DFT results

Task: estimate the LAK result for SrTl2 in P63/mmc.
Answer: average DOS within approximately ±0.4 eV of the Fermi level 0.221 states/eV per atom

Q: What does PBEsol give for Ta2NbN3 in P-6?
A: The average DOS within approximately ±0.4 eV of the Fermi level is 0.119 states/eV per atom.

Q: What does PBE+D3(BJ) give for ordered Hf0.5Ti0.5SeTe in P3m1 (remark: doubtful)?
A: The average DOS within approximately ±0.4 eV of the Fermi level is 0.358 states/eV per atom.

Q: What does r²SCAN give for HfZrNb2N4 in Pmc21 (2 + 2 superlattice)?
A: The average DOS within approximately ±0.4 eV of the Fermi level is 0.370 states/eV per atom.

Task: estimate the PBE result for SbTe4 in P4/mcc.
Answer: average DOS within approximately ±0.4 eV of the Fermi level 0.382 states/eV per atom

Q: What does LAK give for Pd2SiGe in P21/c (2 + 2 superlattice)?
A: The average DOS within approximately ±0.4 eV of the Fermi level is 0.256 states/eV per atom.

Task: estimate the PBEsol result for HfTiPdZn in P4/mmm (superlattice with 4/4 periodicity).
Answer: average DOS within approximately ±0.4 eV of the Fermi level 0.948 states/eV per atom

Task: estimate the LAK result for InGaNAs in Pmm2.
Answer: average DOS within approximately ±0.4 eV of the Fermi level 0.160 states/eV per atom

Q: What does RPBE give for WC-type TaC in P-6m2?
A: The average DOS within approximately ±0.4 eV of the Fermi level is 0.757 states/eV per atom.

Task: estimate the LDA result for Fe2SbTe in P-6m2.
Answer: average DOS within approximately ±0.4 eV of the Fermi level 0.945 states/eV per atom, electron spin polarization in an energy window around EF -25.79 % and largest on-site spin moment 1.213 μB

Task: estimate the r²SCAN result for La2SbO2 in I4/mmm (remark: doubtful).
Answer: average DOS within approximately ±0.4 eV of the Fermi level 0.172 states/eV per atom

Q: What does PBE give for BaSrNbTiO6 in P4/mmm (2 + 2 superlattice) (remark: doubtful: the k-mesh, or the interpolation on it, may be too coarse)?
A: The average DOS within approximately ±0.4 eV of the Fermi level is 0.206 states/eV per atom.

Task: estimate the LDA result for Pt2NiPdGe4 in P21 (superlattice with 2/2 periodicity).
Answer: average DOS within approximately ±0.4 eV of the Fermi level 0.322 states/eV per atom

Task: estimate the LDA result for rutile VO2 in P42/mnm.
Answer: average DOS within approximately ±0.4 eV of the Fermi level 0.572 states/eV per atom, electron spin polarization in an energy window around EF 60.67 % and largest on-site spin moment 0.762 μB

Task: estimate the LDA result for rock-salt HfN.
Answer: average DOS within approximately ±0.4 eV of the Fermi level 0.290 states/eV per atom

Q: What does SCAN give for Re6GaIr in P4/mmm (superlattice with 1/1 periodicity)?
A: The average DOS within approximately ±0.4 eV of the Fermi level is 0.897 states/eV per atom.

Q: What does PBE+D3(BJ) give for PtSeTe in P3m1?
A: The average DOS within approximately ±0.4 eV of the Fermi level is 0.328 states/eV per atom.

Q: What does PW91 give for hexagonal TiB2?
A: The average DOS within approximately ±0.4 eV of the Fermi level is 0.133 states/eV per atom.

Task: estimate the SCAN result for BaAs2 in P6/mmm.
Answer: average DOS within approximately ±0.4 eV of the Fermi level 0.428 states/eV per atom

Q: What does PBE+D3(BJ) give for PbSiSn2 in R3m?
A: The average DOS within approximately ±0.4 eV of the Fermi level is 0.186 states/eV per atom.

Q: What does PBE give for FeCoPdNi in R3m?
A: The average DOS within approximately ±0.4 eV of the Fermi level is 1.218 states/eV per atom, the electron spin polarization in an energy window around EF is -66.40 % and the largest on-site spin moment is 2.764 μB.

Q: What does PBEsol give for CoIr in P-6m2 (3 + 3 superlattice)?
A: The average DOS within approximately ±0.4 eV of the Fermi level is 1.129 states/eV per atom, the electron spin polarization in an energy window around EF is -12.71 %, the largest on-site spin moment is 1.700 μB, the ħω_p (directional average) is 6.247 eV, the ħω_p,ab is 6.747 eV and the ħω_p,c is 5.103 eV.

Task: estimate the WC result for NaCl-type GdN.
Answer: average DOS within approximately ±0.4 eV of the Fermi level 0.078 states/eV per atom, electron spin polarization in an energy window around EF 62.01 % and largest on-site spin moment 6.939 μB
Measurements on GdN (Fm-3m) find an ordered moment of 7 μB (film, 79.4 nm, for Gd, SQUID saturation magnetisation).

Q: What does LAK give for SrPdPt in Imma (1 + 1 superlattice)?
A: The average DOS within approximately ±0.4 eV of the Fermi level is 0.442 states/eV per atom.

Task: estimate the r²SCAN result for TiGaAl2Sb4 in P-4m2 (remark: doubtful).
Answer: average DOS within approximately ±0.4 eV of the Fermi level 0.239 states/eV per atom and electron spin polarization in an energy window around EF 94.61 %

Task: estimate the WC result for Fe2PtNi in P4/mmm.
Answer: average DOS within approximately ±0.4 eV of the Fermi level 0.843 states/eV per atom, electron spin polarization in an energy window around EF -18.35 % and largest on-site spin moment 2.729 μB

Q: What does r²SCAN give for AgPtCuAl in P4/mmm (superlattice with 2/2 periodicity) (remark: doubtful: the k-mesh, or the interpolation on it, may be too coarse)?
A: The average DOS within approximately ±0.4 eV of the Fermi level is 0.256 states/eV per atom.

Q: What does r²SCAN give for Cu?
A: The average DOS within approximately ±0.4 eV of the Fermi level is 0.283 states/eV per atom.

Q: What does PBEsol give for ErSc in P-6m2?
A: The average DOS within approximately ±0.4 eV of the Fermi level is 4.191 states/eV per atom, the electron spin polarization in an energy window around EF is -65.96 % and the largest on-site spin moment is 2.394 μB.

Q: What does WC give for TaInSeS in Pmm2 (superlattice with 1/1 periodicity)?
A: The average DOS within approximately ±0.4 eV of the Fermi level is 0.362 states/eV per atom.

Task: estimate the PBE result for NbSbTe8 in P4/m (2 + 2 superlattice).
Answer: average DOS within approximately ±0.4 eV of the Fermi level 0.392 states/eV per atom

Q: What does PBE give for Co2Ni2Si3Ge in Pm (1 + 1 superlattice)?
A: The average DOS within approximately ±0.4 eV of the Fermi level is 0.382 states/eV per atom.